Calculated properties

orthorhombic cadmium tin arsenide (No. 31) by DFT (PBEsol) → computed band gap 0.00 eV [observed: CdSnAs2 (I-42d): band gap = 0.26 eV]
monoclinic MoPt₂Se₅Te (No. 8) by r²SCAN+rVV10 → computed band gap 0.17 eV
K2NiF4-type Ba₂ZrO₄ by HSEsol → computed band gap 4.53 eV
Mg3Pb4S7 (R-3m), +2.25% shear strain between [1-100] and [0001] by HSE06 hybrid DFT → computed band gap 0.37 eV
monoclinic C₈H₇NO₂ (No. 4) by CAM-B3LYP → computed band gap 6.17 eV
Zr3TaSe8 (P2/m) by GFN1-xTB (tight binding) (remark: doubtful: it relaxed to a cell whose proportions differ from the given one's by over 8%) → computed band gap 0.00 eV
Ti3Pd2PtIn3 (P-62m) by HISS → computed band gap 0.00 eV
orthorhombic GaSH (No. 38), constrained to the GaSF lattice by r²SCAN+D3(BJ) (remark: doubtful: it relaxed to a cell whose proportions differ from the given one's by over 8%) → computed band gap 1.97 eV
ScInTeS5 (P1), on the lattice of InGaTeS5 by HSE06 hybrid DFT → computed band gap 2.29 eV
Ca2CdPBi (Cmc21) by r2SCAN meta-GGA → computed band gap 0.51 eV
C4H8N10O8 (P-1) by RS-DDH → computed band gap 5.17 eV
tetragonal Li₅HCl₄ (No. 139) by mTASK → computed band gap 8.82 eV
tetragonal copper(II) bromide (No. 122) by HSE06 hybrid DFT → computed band gap 0.00 eV
VWS4 (C2/m) by HSEsol → computed band gap 0.00 eV
orthorhombic InHgO (No. 67) by DFT (PBEsol) → computed band gap 0.00 eV
WMoSSe3 (Pm), +1.6% uniaxial strain along [010] by GW (G0W0 from PBE) → computed band gap 1.22 eV
rhombohedral TaTiCo₃Cu (No. 160), +0.8% [0001] uniaxial strain by HISS+SOC → computed band gap 0.00 eV
monoclinic Pb₂ZnO₂Cl₂ (No. 12) by HSE06 hybrid DFT → computed band gap 3.54 eV
Mn2CrS6 (C2/m) by HSE06 hybrid DFT → computed band gap 0.00 eV
FeSi-type PtAl, +1% [110] uniaxial strain by HSE06 hybrid DFT → computed band gap 0.00 eV [observed: unstrained PtAl (P213): band gap = 0 eV (a metal, no gap)]
trigonal TlGaSTe (No. 156), (0001) biaxial strain, ε = +3% by DFT-LDA (remark: doubtful: so small a gap may close between the k-points) → computed band gap 0.02 eV
tetragonal MnPd (No. 123) by rSCAN → computed band gap 0.00 eV
orthorhombic Nb₁₁W (No. 65) by HSE06 hybrid DFT → computed band gap 0.00 eV
tungsten disulfide, 2D form, in-plane ε_xx = ε_yy = -0.5% by HSE06 hybrid DFT → computed band gap 2.32 eV
tetragonal Rh₄Cu₂In₂BC (No. 139), [110]–[001] shear strain: +2.25% by r2SCAN meta-GGA → computed band gap 0.00 eV
orthorhombic scandium niobate (No. 65), +0.8% [100] uniaxial strain by evGW0@r²SCAN → computed band gap 3.84 eV [observed: unstrained ScNbO4 (monoclinic wolframite-type, P2/c): band gap = 4.8 eV (powder, UV-vis diffuse reflectance)]
tetragonal EuPd₂Si₂ (No. 129) by DFT-LDA → computed band gap 0.00 eV
tetragonal triiron boride (No. 121), (001) biaxial strain, ε = +3% by HISS → computed band gap 0.00 eV
monoclinic SnTaO₃ (No. 5), (100) biaxial strain, ε = +0.8% by HSE06 hybrid DFT → computed band gap 0.00 eV
AgAu7CuSn2 (Cm), -2.25% uniaxial strain along [100] by HSE06 hybrid DFT → computed band gap 0.00 eV
rhombohedral CsNa₂Sb (No. 160) by DFT-LDA (remark: doubtful: the gap is so narrow that the bands may be crossed or inverted) → computed band gap 0.10 eV
monoclinic indium niobate (No. 13) by GW (G0W0 from HSE06) → computed band gap 5.23 eV